Computed values

Q: What does HSE06 give for platinum gold arsenide (Pt6AuAs) (Fm-3m) (in the Pt6AuSb lattice)?
A: The theoretical band gap is 0.00 eV.

Task: estimate the HSE06 result for LaCu4In intermetallic (F-43m).
Answer: theoretical band gap 0.35 eV

Q: What does vdW-DF-cx give for La2MgSiO6 (R-3) (in the MgY2SiO6 lattice)?
A: The theoretical band gap is 3.84 eV.

Q: What does r2SCAN+SOC give for Al4GaP4As (R3m)?
A: The theoretical band gap is 1.65 eV.

Q: What does HSE06 give for TiNbAl4 intermetallic (F-43m) (in the LuNbAl4 lattice)?
A: The theoretical band gap is 0.00 eV.

Task: estimate the LDA result for TaSn3S5Se3 (Pm).
Answer: theoretical band gap 0.00 eV

Q: What does r2SCAN+rVV10 give for LaNi3Zn2 intermetallic (Cmmm)?
A: The theoretical band gap is 0.00 eV.

Q: What does DSH give for HfSiO4 (I4_1/amd) ((001) plane strained biaxially by +3%)?
A: The theoretical band gap is 8.46 eV.
In the lab, unstrained HfSiO4 (amorphous) shows a band gap of 6.0 eV.

Task: estimate the vdW-DF-cx result for calcium iridium silicide (CaIrSi3) (I4mm).
Answer: theoretical band gap 0.00 eV
Measurements on it find a band gap of 0 eV (a metal, no gap).

Task: estimate the DD-RSH-CAM result for Cs2Mg2SnTe4 (C2/m).
Answer: theoretical band gap 2.08 eV

Task: estimate the r2SCAN result for CaPtAs2O8 (C2/m).
Answer: theoretical band gap 1.92 eV

Task: estimate the r2SCAN result for lead silicide (PbSi3) (C2/m) (in the GeSi3 lattice).
Answer: theoretical band gap 0.00 eV

Task: estimate the HSE06 result for beryllium zinc cadmium selenide (Be2ZnCdSe4) (Pm).
Answer: theoretical band gap 2.79 eV

Q: What does HISS give for InGa5B2Sb8 (R3m)?
A: The theoretical band gap is 0.00 eV.

Q: What does r2SCAN give for AlIn3Sb2As2 (R3m) ((0001) plane strained biaxially by -1.2%)?
A: The theoretical band gap is 0.00 eV.

Task: estimate the r2SCAN+rVV10 result for niobium zinc iodide (NbZnI4) (C2/m) (in the NbCdI4 lattice).
Answer: theoretical band gap 0.00 eV